Calculated properties

Cu2 Li1 Na1 O4 (P-1, triclinic); r2SCAN (remark: without LO-TO splitting); highest-frequency Γ mode without LO–TO splitting: 676 cm^-1
Ba1 Cs4 I6 (Immm, orthorhombic); r²SCAN+rVV10 (remark: without LO-TO splitting); highest-frequency Γ mode without LO–TO splitting: 89 cm^-1
Ge2 H1 N3 (Cmc21, orthorhombic); r2SCAN (remark: without LO-TO splitting); highest-frequency Γ mode without LO–TO splitting: 3452 cm^-1
C1 Cl2 Lu2 (R-3m, rhombohedral); r²SCAN+rVV10 (remark: without LO-TO splitting); highest-frequency Γ mode without LO–TO splitting: 562 cm^-1
As2 Sr1 Th1 (R-3m, rhombohedral); r2SCAN (remark: without LO-TO splitting); highest-frequency Γ mode without LO–TO splitting: 174 cm^-1
As2 Be2 Ca1 (P-3m1, trigonal); HSE06+D3 (remark: without LO-TO splitting); highest-frequency Γ mode without LO–TO splitting: 503 cm^-1
K1 Nb1 O4 Sr1 (P4/nmm, tetragonal); r2SCAN (remark: without LO-TO splitting); highest-frequency Γ mode without LO–TO splitting: 804 cm^-1
BiAsO4 (I41/amd); r2SCAN (remark: without LO-TO splitting); highest-frequency Γ mode without LO–TO splitting: 842 cm^-1
cubic RbCdF3 (Pm-3m); r2SCAN (remark: without LO-TO splitting); highest-frequency Γ mode without LO–TO splitting: 421 cm^-1
Cl1 Nb1 O4 (P21, monoclinic); r²SCAN+rVV10 (remark: without LO-TO splitting); highest-frequency Γ mode without LO–TO splitting: 919 cm^-1
Ca2 Ge1 Sn1 Te4 (Cm, monoclinic); r2SCAN (remark: without LO-TO splitting); highest-frequency Γ mode without LO–TO splitting: 205 cm^-1
PdTeO3 (C2/m); r²SCAN+rVV10 (remark: without LO-TO splitting); highest-frequency Γ mode without LO–TO splitting: 741 cm^-1
Au1 Na1 S2 (C2/m, monoclinic); r2SCAN (remark: without LO-TO splitting); highest-frequency Γ mode without LO–TO splitting: 341 cm^-1
LiAlF4 (lithium tetrafluoroaluminate) (Cccm, orthorhombic); r2SCAN (remark: without LO-TO splitting); highest-frequency Γ mode without LO–TO splitting: 692 cm^-1
K1 Na2 O4 P1 (P-1, triclinic); r²SCAN+rVV10 (remark: without LO-TO splitting); highest-frequency Γ mode without LO–TO splitting: 1074 cm^-1
rutile-type zirconia; PBEsol (remark: without LO-TO splitting); highest-frequency Γ mode without LO–TO splitting: 767 cm^-1 [experiment: ZrO2 (monoclinic, P21/c): highest zone-centre phonon = 753 cm⁻¹ (powder, Raman spectroscopy)]
Al2 Mg1 Se4 (Fd-3m, cubic); r²SCAN+rVV10 (remark: without LO-TO splitting); highest-frequency Γ mode without LO–TO splitting: 374 cm^-1
breyite (CaSiO3) (P-1); r2SCAN (remark: without LO-TO splitting); highest-frequency Γ mode without LO–TO splitting: 1055 cm^-1
cubic rubidium magnesium fluoride; HSE06 (remark: without LO-TO splitting); highest-frequency Γ mode without LO–TO splitting: 375 cm^-1
C2 Cs1 O6 Sc1 (R-3m, rhombohedral); HSE06 (remark: without LO-TO splitting); highest-frequency Γ mode without LO–TO splitting: 1457 cm^-1
K2HfF6 (potassium hexafluorohafnate) (C2/c, monoclinic); r2SCAN (remark: without LO-TO splitting); highest-frequency Γ mode without LO–TO splitting: 548 cm^-1
F7 Rb3 Sn2 (Fmm2, orthorhombic); r2SCAN (remark: without LO-TO splitting); highest-frequency Γ mode without LO–TO splitting: 402 cm^-1
Be3 F10 K2 Li2 (P2/c, monoclinic); r²SCAN+rVV10 (remark: without LO-TO splitting); highest-frequency Γ mode without LO–TO splitting: 980 cm^-1
Al4 K1 Na3 O16 Si4 (I-4, tetragonal); r2SCAN (remark: without LO-TO splitting); highest-frequency Γ mode without LO–TO splitting: 1085 cm^-1